DFT results

## TlSc<sub>3</sub>N<sub>2</sub> (10-12) (space group P6<sub>3</sub>/mmc)
r2SCAN+rVV10 results
surface energy σ: 1.68 J m⁻²

## (NH<sub>4</sub>)<sub>8</sub>(TeBr<sub>5</sub>F)(TeBr<sub>6</sub>)<sub>3</sub> (space group P4mm)
HSE06+D3 results
calculated electronic band gap: 2.33 eV

## Ti<sub>2</sub>AlC MAX phase (space group P6<sub>3</sub>/mmc)
r2SCAN meta-GGA results
elongation of the equilibrium crystal habit: 1.09
ECS flatness: 1
largest {hkl} Wulff area fraction: 41.8 %
surface energy weighted by Wulff facet area fractions: 2.20 J m⁻²
nanoparticle formation energy (size 5 nm): -0.546 eV atom⁻¹
ECS sphericity: 0.93

## Nb<sub>4</sub>O<sub>5</sub> (space group P4<sub>2</sub>/nmc)
r2SCAN meta-GGA results
elongation of the equilibrium crystal habit: 1.05
ECS flatness: 1
surface energy weighted by Wulff facet area fractions: 1.57 J m⁻²
nanoparticle formation energy (size 5 nm): -2.253 eV atom⁻¹
ECS sphericity: 0.90

## ordered AgIn<sub>0.5</sub>Ga<sub>0.5</sub>Te<sub>2</sub> (101) (space group I-4)
HSE06, as a correction to r2SCAN+rVV10 results
HSE06 E<sub>vac</sub> − E<sub>VBM</sub> at the most stable surface: 5.37 eV
E<sub>vac</sub> − E<sub>C</sub> (HSE06): 4.10 eV

## Mg<sub>6</sub>TiO<sub>8</sub> (space group Fm-3m)
a hybrid's calculation of manganese's light (HSE06 ΔSCF on r2SCAN+U's structure, scaled to measurement) results
photon energy of Mn(II) emission: 1.7 eV

## ordered MgSe<sub>0.5</sub>S<sub>0.5</sub> (space group R3m)
the study of doping limits (r2SCAN+rVV10, against HSE06's band edges) results
n-type pinning energy below the CBM: -0.65 eV
p-type doping limit relative to the valence band maximum: 0.33 eV
minimum of the electron and hole doping limits: -0.65 eV

## CaBi<sub>2</sub>O<sub>4</sub> (001) (space group C2/m)
r2SCAN meta-GGA results
surface energy σ: 0.26 J m⁻²

## Fe<sub>5</sub>GaGe<sub>2</sub> (space group I4/mmm)
r2SCAN meta-GGA results
ρ: 7.98 g/cm3
formation energy with respect to competing phases: 104 meV/atom
atomization energy per atom: 4.23 eV atom⁻¹
electronic DOS g(E<sub>F</sub>): 0.54 per eV per atom

## In<sub>4</sub>Se<sub>3</sub> (space group Pnnm)
r2SCAN+rVV10 results
formation energy: -0.55 eV atom⁻¹

## ZnAl<sub>2</sub>O<sub>4</sub> spinel
r2SCAN meta-GGA results
self-trapped hole level depth: 1.00 eV
stabilisation energy of the self-trapped hole relative to the delocalised hole: 0.222 eV

## PaOs<sub>3</sub> (space group Pm-3m)
r2SCAN+rVV10 results
remark: with most of the surface rearranged
elongation of the equilibrium crystal habit: 1
ECS flatness: 1
surface energy weighted by Wulff facet area fractions: 2.474 J m⁻²
nanoparticle formation energy (size 5 nm): 0.193 eV atom⁻¹
ECS sphericity: 0.98

## LaPd3Pt2 (space group Cmmm), (130) surface
r2SCAN meta-GGA results
surface energy σ: 1.54 J m⁻²

## BaIrGe<sub>3</sub> (space group I4mm)
r2SCAN meta-GGA results
net spin moment: 0.00 μ_B/atom

## Y<sub>2</sub>Mn<sub>2</sub>O<sub>7</sub> (space group Fd-3m)
r2SCAN+rVV10 results
formation energy: -3.02 eV atom⁻¹

## RuH (space group Fm-3m), (211) surface
r2SCAN meta-GGA results
vacuum work function: 5.43 eV

## tetragonal Fe2B (space group I4/mcm), (321) surface
RPBE results
surface energy σ: 2.57 J m⁻²

## CuGa<sub>7</sub>As<sub>6</sub>Te<sub>2</sub> (space group P-4m2)
r2SCAN meta-GGA results
net spin moment: 0.00 μ_B/atom

## Sc<sub>2</sub>Au (210) (space group Pnma)
r2SCAN meta-GGA results
surface energy σ: 1.46 J m⁻²

## Bi24RhAs7S48 (space group P1)
r2SCAN+rVV10 results
net spin moment: 0.00 μ_B/atom

## Pb<sub>3</sub>Ti<sub>2</sub>O<sub>7</sub> (space group I4/mmm)
r2SCAN meta-GGA results
DOS effective mass of electrons m<sub>de</sub>: 2.51 m₀
hole DOS mass: 1.56 m₀
average effective mass of holes with the r²SCAN functional: 0.55 m₀
smallest splitting between the lowest and next conduction bands near the conduction band minimum: 0.00 eV
effective electron mass m<sub>n</sub>* in the direction of lowest mass: 0.50 m₀
magnitude of the exchange splitting of the conduction band edge: 0.00 eV

## Sr<sub>4</sub>Bi<sub>2</sub>O (space group I4mm), substitutional Cs on the Sr site (Cs<sub>Sr</sub>)
the study of a defect (r2SCAN+rVV10, against HSE06's band edges) results
energy of formation of the defect with the Fermi energy at the gap centre, in the growth limit that favours it: 0.36 eV

## hexagonal CdTe
DD-r2SCANH with spin-orbit coupling results
calculated electronic band gap: 1.65 eV
observed: CdTe (wurtzite, P63mc): band gap 1.53 eV (nanostructure, micro-photoluminescence)

## Cu<sub>2</sub>ZnSiS<sub>4</sub> (space group Pc)
an optimally tuned hybrid (PBE-based) results
tuned fraction of short-range exact exchange: 26.1 %
spread of the Wannier function used for tuning: 4.18 Å²